1. Mg2Si [Fm-3m]: GW (G0W0@PBE) calculated lowest direct band-gap energy E_dir 2.449 eV; vs lab value: smallest direct gap = 2.17 eV (roughly, at 77 K, by reflectivity)